compound  symmetry  case  method  remark  result  experiment
C54 titanium disilicide  -  -  PET-MAD-S 1.6 (machine-learned potential)  -  energy of formation -0.53 eV per atom  formation enthalpy = -42.9 kcal/mol (orthorhombic)
hcp zirconium  -  (112̄0) surface, thickness t = 6.4 Å  LDA  doubtful: it includes the strain energy of another functional's geometry  surface energy 1.86 J/m²  Zr (α (hcp), P63/mmc): mean surface energy = 1.9 J/m²
ordered In₀.₇₅Ga₀.₂₅Se₀.₇₅S₀.₂₅  No. 156  Ga_S (q = 0), supercell size: 32 atoms  LDA  doubtful: the moment doesn't fit the electron count, so bands are partly filled on this k-mesh  calculated gap between filled and empty levels 0.000 eV  -
ordered Al₀.₅In₀.₅B₃P₂Sb₂  No. 8  -  PBE  -  density of states within about 0.4 eV of the Fermi level 0.263 states/eV per atom; energy of mixing from InB3P2Sb2 and AlB3P2Sb2 in the Pm structure 2.735 meV/atom  -
tetragonal bismuth oxyiodide  -  nanosheet, 2-layer-thick film  r2SCAN+D3(BJ)  -  mean distance to the nearest neighbour 2.686 Å; height between the outermost atoms 15.48 Å; mean spacing of the layers 9.321 Å  -
Hf₂NP  No. 166  V_Hf (q = 0), 28 atoms per supercell, pure elements as reference  MACE-MPA-0 (machine-learned potential)  -  defect formation energy 2.45 eV  -
NaAlSi  No. 129  Fe_Al, +0.75% biaxial strain in the (001) plane, 1/8 doping  PBEsol  -  density of states within about 0.4 eV of the Fermi level 0.305 states/eV per atom; spin polarisation near the Fermi level -14.26 %; net spin moment of the cell 2.33 μB; largest spin moment on one atom 1.989 μB  -
rhombohedral lanthanum oxyfluoride  -  (0001) surface, thickness t = 6.7 Å  r²SCAN  -  electron affinity 1.11 eV  -
ordered W₀.₅Mo₀.₅  No. 65  (100) surface, thickness t = 7.9 Å  MACE-MPA-0 (machine-learned potential)  -  surface energy 3.64 J/m²  -
ScMn₂S₃  No. 71  -  PBEsol  -  density 4.217 g/cm³; mean distance to the nearest neighbour 2.531 Å; lattice constant a 3.626 Å; lattice constant b 5.087 Å; lattice constant c 10.72 Å; mean distance from Sc to its 6 nearest neighbours 2.565 Å  -
tetragonal zirconia  -  Ta_Zr, site fraction 1/8  vdW-DF-cx  -  net spin moment of the cell 0.907 μB; largest spin moment on one atom 0.569 μB  -
MgZn₅O₆  No. 157  (101̄0) surface, thickness t = 4.9 Å  PBE+D3  -  electron affinity 4.26 eV  -
ordered Ga₀.₆Al₀.₄P  No. 160  (112̄0) surface, thickness t = 5.8 Å  PBE  -  ionization potential 5.56 eV  -
Ti₃IrSi₄  No. 6  -  r²SCAN  doubtful: it includes the strain energy of another functional's geometry  energy of formation -0.64 eV per atom  -
monoclinic dicopper tin trisulfide  -  (010) surface, thickness t = 11.4 Å  PBEsol  -  ionization potential 4.95 eV  Cu2SnS3 (Cc): ionisation energy = 5.18 eV (powder, photoemission yield spectroscopy)
ZnGeN2  R3m  -  PBE  -  lowest optical phonon at the zone centre (negative if imaginary) 119.9 cm⁻¹  -
hexagonal lanthanum oxysulfide  -  -  MACE-MPA-0+D3(BJ) (machine-learned potential)  -  volume 19.4 Å³ per atom  volume = 19.70 Å³/atom (diffraction)
ordered Ge₀.₆₂₅Si₀.₃₇₅  No. 156  Sb_Ge (site 5 of 5), site fraction 1/20  MACE-MPA-0 (machine-learned potential)  -  substitution energy 0.51 eV  -
KScSn₂O₆  No. 25  -  PBE  -  volume 14.1 Å³ per atom  -
Ge₄H  -  nanosheet  HSE06  -  ionization potential 4.69 eV  -
SiGe  R-3m  neutral H interstitial, 52-atom cell, Ge-rich  LAK  doubtful: it includes the strain energy of another functional's geometry  defect formation energy 1.74 eV  -
BaZn2P2  I4/mmm  (101) surface, 3.8 Å film  PBEsol  -  ionization potential 4.12 eV  BaZn2P2 (I4/mmm): ionisation energy = 4.9 eV (powder, photoelectron yield spectroscopy)
fcc copper  -  (110) surface, thickness t = 5.1 Å  PBEsol  -  surface energy 1.90 J/m²  Cu (Fm-3m): mean surface energy = 1.725 J/m² (crystal-vapor)
SD-Li₂PNO₂  -  V_N (q = 0), supercell size: 48 atoms  r²SCAN  -  largest shift of a host atom 0.114 Å  -